| compound | symmetry | case | experiment | theory | result |
|---|---|---|---|---|---|
| AlB3N4 | C2/m, #12 | - | - | r²SCAN+D3(BJ) | lattice constant a 26.99 Å; unit-cell edge length b 2.590 Å; c-axis lattice parameter 4.447 Å; D_calc 2.468 g/cc; mean nearest-neighbour distance 1.501 Å; β angle of the conventional unit cell 92.35 deg |
| InGaS2 | P-6m2 | -3% uniaxial strain along [0001] | - | PBE+D3(BJ) | lattice constant a 3.742 Å; c-axis lattice parameter 15.37 Å; D_calc 4.433 g/cc; mean nearest-neighbour distance 2.440 Å; d_min(S–first shell) 2.382 Å; first-shell S bond distance (max.) 2.498 Å |
| NbSe2Te2Zr | P2/m, #10 | - | - | PBEsol | lattice constant a 6.316 Å; unit-cell edge length b 3.607 Å; c-axis lattice parameter 6.522 Å; D_calc 6.678 g/cc; mean nearest-neighbour distance 2.683 Å; β angle of the conventional unit cell 91.73 deg |
| matlockite-type BaClF | P4/nmm, #129 | at 2 GPa | BaClF (tetragonal, P4/nmm) at ambient pressure: density = 4.51 g/cm³ (291 K); BaClF (PbFCl type, P4/nmm) at ambient pressure: a = 4.391 Å | r²SCAN | lattice constant a 4.343 Å; c-axis lattice parameter 7.139 Å; D_calc 4.729 g/cc; mean nearest-neighbour distance 2.803 Å; d_min(Cl–first shell) 3.160 Å; first-shell Cl bond distance (max.) 3.316 Å |
| L11 CoPt | - | -3% uniaxial strain along [0001] | unstrained CoPt (P4/mmm): density = 15.5 g/cm³ (equiatomic permanent-magnet alloy) | PBEsol | lattice constant a 2.685 Å; c-axis lattice parameter 12.36 Å; D_calc 16.41 g/cc; mean nearest-neighbour distance 2.578 Å; d_min(Pt–first shell) 2.578 Å; first-shell Pt bond distance (max.) 2.685 Å |
| lithium niobate | P21/c, #14 | +1% uniaxial strain along [010] | unstrained LiNbO3 (R3c): density = 4.644 g/cm³ (single crystal, congruent composition) | PBEsol | lattice constant a 6.156 Å; unit-cell edge length b 8.269 Å; c-axis lattice parameter 9.395 Å; D_calc 4.106 g/cc; mean nearest-neighbour distance 1.904 Å; d_min(Li–first shell) 1.906 Å |
| HfPtSe4 | P2/m, #10 | at 8 GPa | - | PBE+D3(BJ) | lattice constant a 5.504 Å; unit-cell edge length b 3.662 Å; c-axis lattice parameter 5.795 Å; D_calc 9.815 g/cc; mean nearest-neighbour distance 2.557 Å; d_min(Pt–first shell) 2.506 Å |
| Chevrel-phase LiMo6Se8 | R-3, #148 | -4.5% biaxial strain in the (0001) plane | - | PBEsol | lattice constant a 9.080 Å; c-axis lattice parameter 11.76 Å; D_calc 7.207 g/cc; mean nearest-neighbour distance 2.533 Å; first-shell Se bond distance (max.) 2.724 Å; (0001) out-of-plane strain 3.954 % |
| CuNiO4W | Cmcm, #63 | - | - | PBE+U | lattice constant a 5.615 Å; unit-cell edge length b 9.176 Å; c-axis lattice parameter 6.478 Å |
| Bi3GaIn3Sb | Pmm2, #25 | -0.5% uniaxial strain along [100] | - | PBEsol | lattice constant a 4.792 Å; unit-cell edge length b 4.832 Å; c-axis lattice parameter 9.608 Å; D_calc 8.679 g/cc; mean nearest-neighbour distance 3.051 Å; d_min(Bi–first shell) 3.049 Å |
| Al3GaN6Sc2 | Cm, #8 | +1% uniaxial strain along [100] | - | PBEsol | lattice constant a 13.34 Å; unit-cell edge length b 2.988 Å; c-axis lattice parameter 5.933 Å; D_calc 4.689 g/cc; mean nearest-neighbour distance 2.067 Å; d_min(Sc–first shell) 2.131 Å |
| Ge2PbSi2 | R3m, #160 | at 1 GPa | - | PBE | lattice constant a 4.144 Å; c-axis lattice parameter 51.06 Å; D_calc 5.360 g/cc; mean nearest-neighbour distance 2.470 Å; Pb-site bond length averaged over the 4 nearest neighbours 2.640 Å |
| Cd3S3SeZn | Pm, #6 | +0.75% uniaxial strain along [010] | - | r²SCAN | lattice constant a 6.709 Å; unit-cell edge length b 4.150 Å; c-axis lattice parameter 7.119 Å; D_calc 4.840 g/cc; mean nearest-neighbour distance 2.457 Å; d_min(Cd–first shell) 2.535 Å |
| tetragonal perovskite O3PbV | - | - | a = 3.798, c = 4.662 Å (single crystal, single-crystal X-ray diffraction) | r²SCAN | lattice constant a 3.786 Å; c-axis lattice parameter 4.767 Å; D_calc 7.439 g/cc; mean nearest-neighbour distance 1.937 Å; d_min(Pb–first shell) 2.403 Å; first-shell Pb bond distance (max.) 2.403 Å |
| AsBrV | - | nanosheet | - | PBEsol | lattice constant a 3.310 Å; mean nearest-neighbour distance 2.495 Å; thickness d from the bottommost to the topmost atom 3.254 Å; d_min(As–first shell) 2.463 Å; first-shell As bond distance (max.) 2.463 Å |
| La4LuO12Sc3 | P-1, #2 | -1% uniaxial strain along [001] | - | r²SCAN | lattice constant a 5.732 Å; unit-cell edge length b 5.882 Å; c-axis lattice parameter 8.101 Å; D_calc 6.429 g/cc; mean nearest-neighbour distance 2.164 Å; d_min(La–first shell) 2.370 Å |
| alpha-NaOH | Cmcm | +1.5% biaxial strain in the (001) plane | NaOH (alpha, orthorhombic, Cmcm): a = 3.404 Å (300 K, Cmcm setting, synchrotron powder X-ray diffraction, on the paper's own axes); unstrained NaOH (Cmcm): density = 2.03 g/cm³ | r²SCAN | lattice constant a 3.420 Å; unit-cell edge length b 11.12 Å; c-axis lattice parameter 3.346 Å; D_calc 2.088 g/cc; mean nearest-neighbour distance 1.403 Å; first-shell Na bond distance (max.) 2.878 Å |
| β-yttrium disilicate | - | - | a = 6.873, b = 8.97, c = 4.718 Å (298 K, on the paper's own axes), density = 4.05 g/cm³ (keiviite, monoclinic, thortveitite group) | PBEsol | lattice constant a 6.855 Å; unit-cell edge length b 8.965 Å; c-axis lattice parameter 4.736 Å; D_calc 4.034 g/cc; mean nearest-neighbour distance 1.744 Å; β angle of the conventional unit cell 101.8 deg |
| sodium metaphosphate | R-3c, #167 | -1.5% biaxial strain in the (0001) plane | unstrained NaPO3 (amorphous): density = 2.48 g/cm³ | r²SCAN | lattice constant a 5.259 Å; c-axis lattice parameter 16.34 Å; D_calc 2.596 g/cc; mean nearest-neighbour distance 1.650 Å; d_min(P–first shell) 1.478 Å; first-shell P bond distance (max.) 1.478 Å |
| HfN3Zr2 | Immm, #71 | - | - | PBEsol | lattice constant a 3.205 Å; unit-cell edge length b 4.530 Å; c-axis lattice parameter 9.627 Å; D_calc 9.575 g/cc; mean nearest-neighbour distance 2.248 Å |
| FeMnNi3Pd3 | Pmm2, #25 | +0.8% uniaxial strain along [001] | - | PBEsol | lattice constant a 3.685 Å; unit-cell edge length b 3.714 Å; c-axis lattice parameter 7.337 Å; D_calc 10.02 g/cc; mean nearest-neighbour distance 2.569 Å; d_min(Pd–first shell) 2.551 Å |
| AuIn | P3m1, #156 | -1% biaxial strain in the (0001) plane | - | PBE | lattice constant a 3.566 Å; c-axis lattice parameter 25.00 Å; D_calc 11.28 g/cc; mean nearest-neighbour distance 2.887 Å; d_min(Au–first shell) 2.801 Å; first-shell Au bond distance (max.) 2.891 Å |
| C8Hf2Ta3V3 | Pm, #6 | +3% biaxial strain in the (100) plane | - | PBE | lattice constant a 6.222 Å; unit-cell edge length b 4.560 Å; c-axis lattice parameter 7.203 Å; D_calc 10.51 g/cc; mean nearest-neighbour distance 2.148 Å; d_min(C–first shell) 2.055 Å |
| CsCl-type LiHg | Pm-3m | - | a = 3.29 Å (CsCl type, 298 K) | PBEsol | lattice constant a 3.273 Å; D_calc 9.825 g/cc; mean nearest-neighbour distance 2.835 Å; d_min(Li–first shell) 2.835 Å; first-shell Li bond distance (max.) 2.835 Å |
| GeSi3Ti2V2 | Pm, #6 | - | - | PBE | lattice constant a 4.933 Å; unit-cell edge length b 3.666 Å; c-axis lattice parameter 6.378 Å; D_calc 5.105 g/cc; mean nearest-neighbour distance 2.475 Å; β angle of the conventional unit cell 91.37 deg |
| BaO3P | P21/c, #14 | +1.5% uniaxial strain along [100] | - | PBEsol | lattice constant a 6.272 Å; unit-cell edge length b 6.762 Å; c-axis lattice parameter 9.985 Å; D_calc 4.086 g/cc; mean nearest-neighbour distance 1.773 Å; d_min(Ba–first shell) 2.697 Å |
| C | R-3 | at 2.5 GPa | C (phase not stated) at ambient pressure: density = 3.5 g/cm³ (293 K, higher of two allotrope values) | PBE | lattice constant a 6.344 Å; c-axis lattice parameter 3.864 Å; D_calc 3.554 g/cc; mean nearest-neighbour distance 1.495 Å; C-site bond length averaged over the 4 nearest neighbours 1.585 Å |
| NbSe8W3 | Pmm2, #25 | -2% biaxial strain in the (010) plane | - | PBE+D3(BJ) | lattice constant a 3.251 Å; unit-cell edge length b 12.76 Å; c-axis lattice parameter 5.632 Å; D_calc 9.075 g/cc; mean nearest-neighbour distance 2.532 Å; d_min(Se–first shell) 2.525 Å |
| MoRu | P-6m2, #187 | -1.2% biaxial strain in the (0001) plane | - | PBEsol | lattice constant a 2.707 Å; c-axis lattice parameter 4.433 Å; D_calc 11.63 g/cc; mean nearest-neighbour distance 2.707 Å; d_min(Mo–first shell) 2.707 Å; first-shell Mo bond distance (max.) 2.712 Å |
| GaIn3S2Se2 | P3m1, #156 | -2% biaxial strain in the (0001) plane | - | PBE+D3(BJ) | lattice constant a 3.807 Å; c-axis lattice parameter 16.50 Å; D_calc 5.101 g/cc; mean nearest-neighbour distance 2.534 Å; d_min(S–first shell) 2.517 Å; first-shell S bond distance (max.) 2.519 Å |
| SSe3SnZr | P3m1, #156 | +2.4% biaxial strain in the (0001) plane | - | r²SCAN+D3(BJ) | lattice constant a 3.866 Å; c-axis lattice parameter 12.08 Å; D_calc 5.088 g/cc; mean nearest-neighbour distance 2.679 Å; d_min(Se–first shell) 2.723 Å; first-shell Se bond distance (max.) 2.724 Å |
| AlGa3N4 | P3m1, #156 | - | - | PBE | lattice constant a 3.195 Å; c-axis lattice parameter 10.39 Å; D_calc 5.282 g/cc; mean nearest-neighbour distance 1.942 Å; d_min(N–first shell) 1.906 Å; first-shell N bond distance (max.) 1.983 Å |